## HgPo (space group P42/mnm)
r2SCAN+rVV10 results
magnetic moment per atom: 0.00 μ_B/atom

## Li3Ti3VPt4In4 (space group R3m)
r2SCAN+rVV10 results
magnetic moment per atom: 0.00 μ_B/atom

## anatase (TiO2)
HSE06+D3 results
magnetic moment per atom: 0.00 μ_B/atom

## Y3BiMgSe3 (space group P4/mmm)
r2SCAN+rVV10 results
magnetic moment per atom: 0.00 μ_B/atom

## KMn4GeAs2 (space group P4/mmm)
DFT (r2SCAN) results
magnetic moment per atom: 0.00 μ_B/atom

## Y2Cd14Ga3 (space group R-3m)
DFT-PBEsol results
magnetic moment per atom: 0.00 μ_B/atom

## LiTiPdIn (space group F-43m)
DFT (r2SCAN) results
magnetic moment per atom: 0.00 μ_B/atom

## SrHgB2O5 (space group P-1)
DFT (r2SCAN) results
magnetic moment per atom: 0.00 μ_B/atom

## Ta5Co24 (space group I-43m)
DFT (r2SCAN) results
magnetic moment per atom: 1.33 μ_B/atom

## MgPtBi (space group F-43m)
DFT (LDA) results
magnetic moment per atom: 0.00 μ_B/atom

## Sc4As3 (space group I-43d)
DFT (r2SCAN) results
magnetic moment per atom: 0.37 μ_B/atom

## SrGa2Al3TaO11 (space group P63mc)
DFT (r2SCAN) results
magnetic moment per atom: 0.00 μ_B/atom

## Al2Te3 (space group Imm2)
r2SCAN+rVV10 results
magnetic moment per atom: 0.00 μ_B/atom

## Tl3MoF6 (space group I4/m)
DFT (r2SCAN) results
remark: the magnetic order is undecided
magnetic moment per atom: 0.30 μ_B/atom

## Lu2Mn2O7 (space group Fd-3m)
r2SCAN+U results
magnetic moment per atom: 0.55 μ_B/atom
experimental value: saturation moment per atom 0.4727 μB (powder, 5 K, magnetization versus field)

## TiFe4Co2Al2Si3 (space group P-3m1)
DFT (r2SCAN) results
magnetic moment per atom: 0.00 μ_B/atom

## Ca4Al3CrSiBO14 (space group P1)
r2SCAN+U results
remark: the magnetic order is undecided
magnetic moment per atom: 0.08 μ_B/atom

## Ca3ThGe4 (space group Pmm2)
DFT (r2SCAN) results
magnetic moment per atom: 0.07 μ_B/atom

## Sc3Zr5Ti (space group P-62m)
DFT (r2SCAN) results
remark: the magnetic order is undecided
magnetic moment per atom: 0.00 μ_B/atom

## half-Heusler LaPtBi (space group F-43m)
DFT (r2SCAN) results
magnetic moment per atom: 0.00 μ_B/atom

## K8SnSb4 (space group Fd-3m)
DFT (r2SCAN) results
magnetic moment per atom: 0.00 μ_B/atom

## In4Sn2Bi (space group I4/mmm)
DFT-PBEsol results
magnetic moment per atom: 0.00 μ_B/atom

## sulvanite Cu3VS4 (space group P-43m)
r2SCAN+rVV10 results
magnetic moment per atom: 0.00 μ_B/atom

## TlSbO2 (space group Cc)
DFT (r2SCAN) results
magnetic moment per atom: 0.00 μ_B/atom

## Mn3ScO6 (space group P-1)
DFT (r2SCAN) results
magnetic moment per atom: 0.00 μ_B/atom

## BaGe2Te5 (space group I-42d)
r2SCAN+rVV10 results
magnetic moment per atom: 0.00 μ_B/atom

## Sc3In5O12 (space group R-3)
DFT (r2SCAN) results
magnetic moment per atom: 0.00 μ_B/atom

## SiO2 (space group P212121)
DFT (r2SCAN) results
magnetic moment per atom: 0.00 μ_B/atom

## Gd2Y2HO4TeF (space group I-4m2)
hybrid DFT (HSE06) results
magnetic moment per atom: 0.00 μ_B/atom

## Na2SnSbI (space group R3m)
HSE06+D3 results
magnetic moment per atom: 0.00 μ_B/atom

## Ba2Ge3O8 (space group P-3)
DFT (r2SCAN) results
magnetic moment per atom: 0.00 μ_B/atom

## Y4As3Se (space group Pm-3m)
r2SCAN+rVV10 results
magnetic moment per atom: 0.00 μ_B/atom